Computed values

Task: estimate the SCAN+rVV10 result for Zr2VAl3 (space group R-3m).
Answer: density of states within about 0.4 eV of the Fermi energy 0.830 states/eV per atom

Task: estimate the DFT-PBEsol result for LiHg2InS4 (space group Pmn21).
Answer: V/N 23.8 Å3/atom

Task: estimate the SOGGA result for the (110) surface of Ti2TaNi (space group P4/mmm) (4.2 Å film).
Answer: density of states within about 0.2 eV of the Fermi energy 1.645 states/eV per atom

Task: estimate the DD-r2SCANH result for a neutral Ag antisite on the Cd site in potassium silver cadmium sulfide KAgCdS2 (space group P2/c) (periodic cell with 30 atoms).
Answer: computed largest gap near EF 1.992 eV, computed energy gap between occupied and unoccupied states 1.344 eV, total spin magnetic moment of the cell 1 μB and maximum spin magnetic moment on a single atom 0.208 μB
Experiment gives undoped KAgCdS2 (alloy, P-3m1) a band gap of 1.92 eV (diffuse reflectance).

Task: estimate the HSE03 result for the (010) face of intermetallic Ir7Rh3 (space group C2/m) (film 7.6 angstroms in thickness).
Answer: workfunction 5.58 eV

Q: What does DFT-HSE06 give for AgSbHF5 (space group I4mm)?
A: The computed band gap is 3.37 eV.

Task: estimate the DFT-PBEsol result for a neutral Zr antisite on the Mo site in MoZr3C2N2 (space group P1) (relative to the pure elements, supercell of 32 atoms).
Answer: formation energy E_f -2.60 eV

Task: estimate the DFT-r2SCAN result for Ru on the Fe site in D019 GaFe3 (space group P6_3/mmc) (1/18 substitution).
Answer: substitution energy -0.13 eV

Q: What does DFT-HSE06 give for the (0001) face of intermetallic Cu2Sn3 (space group P6_3/mmc) (film 12.6 angstroms in thickness)?
A: The computed band gap is 0.00 eV.

Q: What does PET-OMat-S (machine-learned potential) give for a neutral La vacancy in La2Ir3NiP4 (space group P-4m2) (40-atom cell, from the pure elements)?
A: The formation energy E_f is 4.60 eV.

Q: What does N12 give for Ti4GeSi (space group P4/mcc) (remark: doubtful: it includes the strain energy of another functional's geometry)?
A: The formation energy is -0.79 eV atom⁻¹.

Task: estimate the DFT-HSE06 result for Sr2CoPtO6 (space group I4/m) (remark: doubtful: it includes the strain energy of another functional's geometry).
Answer: formation energy -1.58 eV atom⁻¹

Task: estimate the vdW-DF2 result for Cd substituting for Ge in Ni2Ge (space group P63/mmc) (1 in 12) (remark: doubtful: it includes the strain energy of another functional's geometry).
Answer: substitution energy 0.56 eV

Task: estimate the rev-vdW-DF2 result for MnPS3 (space group C2/m).
Answer: maximum spin magnetic moment on a single atom 4.156 μB
As measured, it has an ordered moment of 4.43 μB (for Mn, by neutron diffraction).

Q: What does N12 give for C on the N site (site 2 of 4) in hafnium zirconium nitride Hf3Zr5N8 (space group P-1) (1/16 substitution)?
A: The density of states within about 0.4 eV of the Fermi energy is 0.311 states/eV per atom.

Task: estimate the DFT-PBEsol result for Ga2ZnS2Se2 (space group P1).
Answer: bulk modulus 46 GPa